When SnGe₂SiO₈ in C2/m, monoclinic (ε_biax = -0.5% in the (001) plane) is calculated with HSE06@PBE, the computed direct band gap is 3.921 eV.

When monostrontium ruthenate (SrRuO₃) in Imma, orthorhombic is calculated with DFT-LDA, the magnetization M is 0.32 μB/atom. Experiment gives SrRuO3 (orthorhombic) a saturation moment per atom of 0.28 μB (low temperature).

When indium monophosphide (InP) in P6̄m2, hexagonal is calculated with HSE06 hybrid DFT, the computed band gap E_g is 0.00 eV. In experiments on InP (phase not stated), the band gap is 1.35 eV (p-type layer).

When Tl₂Cd₂CuO₆ in I4/mmm, tetragonal is calculated with SevenNet-l3i5 (machine-learned potential), the atomic volume is 14.1 Å^3/atom.

We ran DFT (PBEsol) on Ta2O5 in I4/mmm and found that its formation energy from the elements is -2.84 eV per atom. When Ta2O5 (phase not stated) is measured, the formation enthalpy is -486 kcal/mol (298 K).

We ran DFT (PBE) on ordered Sc₀.₅In₀.₅N in P3m1, trigonal and found that its atomic volume is 15.2 Å^3/atom.

When ordered Ge₀.₇₅Si₀.₂₅ in Cm, monoclinic (+6.75% shear deformation between [001] and [010]) is calculated with Tersoff (force field), the E_strained − E_unstrained is 21.00 meV per atom and the shear stress τ is 4.505 GPa.

When Li7TaAs4 in C2/c is calculated with PET-OMat-S+D3(BJ) (machine-learned potential) (remark: without LO-TO splitting), the highest phonon wavenumber at q = 0 (without LO–TO splitting) is 437 cm-1.

We ran DFT (PBE) on ordered Zn₀.₅Hg₀.₅S in P3m1, trigonal and found that its hole conductivity effective mass (directional harmonic mean) is 0.172 mₑ, its G_Hill is 21.62 GPa, its polycrystalline Young's modulus (Hill) is 57.59 GPa, its elastic constant C11 is 81.68 GPa and its elastic constant C12 is 42.80 GPa.

When Li₄Fe₃WO₈ in R3̄m, rhombohedral is calculated with PBE+U, the largest single-site spin moment (m_max) is 3.720 Bohr magnetons.

When NiAu₂O₄ in I4₁/a, tetragonal is calculated with PET-OMAD-S (machine-learned potential), the bulk modulus is 150 GPa.

When ordered InP₀.₅As₀.₅ in I4̄2d, tetragonal is calculated with DFT (PBEsol) (remark: without LO-TO splitting), the highest phonon wavenumber at q = 0 (without LO–TO splitting) is 316 cm-1.

We ran DFT (PBE) on ordered ZnSe₀.₇₅Te₀.₂₅ in Cm, monoclinic and found that its conduction-band effective mass is 0.08 mₑ.

We ran PBE+D3(BJ) on ordered InSe₀.₇₅S₀.₂₅ in P3m1, trigonal and found that its lowest optical phonon frequency at Γ (imaginary shown as negative) is 15.90 cm-1.

When Zr3Si2O10 in C2/m is calculated with MACE-MPA-0 (machine-learned potential), the atomic volume is 12.2 Å^3/atom.

When ZrTaSiGe in Pmmm, orthorhombic (12 GPa) is calculated with DFT (PBE), the cell parameter a is 3.715 angstrom, the b is 4.691 angstrom, the lattice parameter c is 7.481 angstrom, the ρ_calc is 9.500 g/cc and the average nearest-neighbor distance is 2.628 angstrom.

When LaIr₃Si₂ in P6/mmm, hexagonal (ε_biax = -1% in the (0001) plane) is calculated with PET-MAD-S 1.6 (machine-learned potential), the atomic volume is 16.6 Å^3/atom.

When Sc2Ni2SnS in R3m (+1% biaxial strain in the (0001) plane) is calculated with DFT-LDA (remark: doubtful), the average DOS within approximately ±0.2 eV of the Fermi level is 0.126 states/eV per atom.

We ran DFT (PBEsol) on Fe₂Co in R32, rhombohedral (ε_biax = -0.75% in the (0001) plane) and found that its atomic volume is 9.7 Å^3/atom.

When wilkmanite (trinickel tetraselenide) (ε_biax = +3% in the (010) plane) is calculated with DFT (PBE), the atomic volume is 17.4 Å^3/atom. In the lab, unstrained Ni3Se4 (C2/m) shows a volume of 16.79 Å³/atom (diffraction).

When strontium digallide (SrGa₂) in P6/mmm, hexagonal (uniaxially strained by +1.6% along [11̄00]) is calculated with DFT (PBEsol), the average transverse strain is -0.326 %.

We ran DFT (PBEsol) on SnCu₃Hf₄O₁₂ in Im3̄, cubic and found that its atomic volume is 11.5 Å^3/atom.

We ran DFT (PBE) on HfZrMo2N4 in P-6m2 (-2% biaxial strain in the (0001) plane) and found that its average DOS within approximately ±0.4 eV of the Fermi level is 0.259 states/eV per atom, its E_strained − E_unstrained is 16.75 meV per atom and its avg. in-plane stress (+ = tension) is -12.48 GPa.

When hexagonal diamond elemental silicon in P6₃/mmc, hexagonal (ε_biax = +4.5% in the (0001) plane) is calculated with rSCAN (remark: without LO-TO splitting), the highest phonon wavenumber at q = 0 (without LO–TO splitting) is 496 cm-1. Measurements on unstrained Si (4-layer polytype, P63/mmc) find a highest zone-centre phonon of 516 cm⁻¹ (powder, Raman at room temperature).